First-principles data

[DFT-PBE] orthorhombic GaAl2Sb2As in Imm2, (100) face, 10.7 Å film: electron affinity = 4.19 eV
[PBE+D3(BJ)] β-indium monoselenide, freestanding sheet, 3 layers: electron affinity = 4.64 eV; vs experiment: InSe (layered, R3m): electron affinity = 4.45 eV (few layers)
[DFT (LDA)] orthorhombic silver nitrite (AgNO2) in Imm2, freestanding sheet, 3 layers: electron affinity = 5.91 eV
[DFT-PBEsol] Mg4CdS5 in I-4m2, (100) surface, 6.0 Å film: electron affinity = 3.40 eV
[DFT-PBE] trigonal zinc silicon nitride (ZnSiN2) in P3m1, (11-20) face, 4.6 Å film: electron affinity = 4.39 eV
[PW91] monoclinic InAlGa2S6 in Cm, (010) face, 7.4 Å film: electron affinity = 4.53 eV
[DFT-PBE] TiPt2Te2Se4, sheet (remark: doubtful): electron affinity = 4.31 eV
[HSE06@PBE] BiSb3S3Te3, freestanding sheet (remark: doubtful): electron affinity = 4.50 eV
[r2SCAN+D4] monoclinic InTeI in P2_1/c, freestanding sheet, 2 layers: electron affinity = 4.15 eV
[DFT-PBE] trigonal CdZnSSe in P3m1, (11-20) face, 8.2 Å film: electron affinity = 4.08 eV
[PBEsol+D3] Ga4AlSb5 in R3m, (11-20) surface, 4.4 Å film: electron affinity = 3.71 eV
[DFT-PBE] trigonal Sc2GaN3 in P-3m1, (10-10) face, 10.8 Å film: electron affinity = 3.21 eV
[DFT-PBE] PbSnSe2, freestanding sheet (remark: doubtful): electron affinity = 3.17 eV
[DFT-PBE] BiSb3Se2Te4, freestanding sheet: electron affinity = 4.33 eV
[DFT-r2SCAN] trigonal Pb2SnS2Se in P3m1, (11-20) face, 8.5 Å film: electron affinity = 3.32 eV
[DFT-PBE] pyrite-type zinc diselenide in Pa-3, (110) face, 9.0 Å film: electron affinity = 4.36 eV
[DFT-PBEsol] orthorhombic niobium pentoxide (Nb2O5) in Pmmn, (010) face, 6.4 Å film: electron affinity = 3.98 eV; vs experiment: Nb2O5 (phase not stated): electron affinity = 4.25 eV (from conduction band minimum versus vacuum)
[PBE+U+D3(BJ)] delafossite LaCuO2, (11-20) face, 7.6 Å film: electron affinity = 1.09 eV
[DFT-r2SCAN] orthorhombic sodium telluride (Na2Te) in Pnma, (010) face, 9.6 Å film: electron affinity = 2.20 eV
[PBE+D3] monoclinic InGaPAs in Cm, (010) face, 4.1 Å film: electron affinity = 3.65 eV
[DFT-PBEsol] trigonal PbBrI in P3m1, freestanding sheet, 2 layers (remark: doubtful): electron affinity = 3.67 eV
[DFT-PBE] rhombohedral Al2PSb in R3m, (11-20) face, 14.4 Å film: electron affinity = 4.30 eV
[rev-vdW-DF2] HfZrTiS6 in R3, sheet, 2 layers: electron affinity = 5.71 eV
[optB88-vdW] monoclinic SnPtS2Se2 in Pm, freestanding sheet, 2 layers (remark: doubtful): electron affinity = 4.71 eV
[DFT-PBEsol] tetragonal SnGeO4 in I-4m2, (100) face, 5.9 Å film: electron affinity = 5.03 eV
[HSE06@PBE] rock-salt potassium fluoride, (110) face, 9.4 Å film: electron affinity = 0.77 eV
[rev-vdW-DF2] monoclinic Ge2SeTe in P2_1/m, freestanding sheet, 2 layers: electron affinity = 3.75 eV
[DFT-PBEsol] rhombohedral Al2AsBi in R3m, (11-20) face, 8.5 Å film: electron affinity = 4.11 eV
[HSEsol] cubic indium nitride, (110) face, 8.9 Å film: electron affinity = 4.88 eV; vs experiment: InN (P63mc): electron affinity = 5.8 eV (approximate value)
[optB88-vdW] monoclinic hafnium titanate (HfTiO4) in C2/m, (001) face, 6.5 Å film: electron affinity = 4.73 eV
[r2SCAN+D3(BJ)] monoclinic tungsten sulfoselenide (WSeS) in C2/m, freestanding sheet, 1 layer: electron affinity = 3.74 eV
[DFT-PBEsol] tetragonal zirconia (ZrO2) in P4_2/nmc, (100) face, 7.2 Å film: electron affinity = 2.47 eV; vs experiment: ZrO2 (phase not stated): electron affinity = 2.5 eV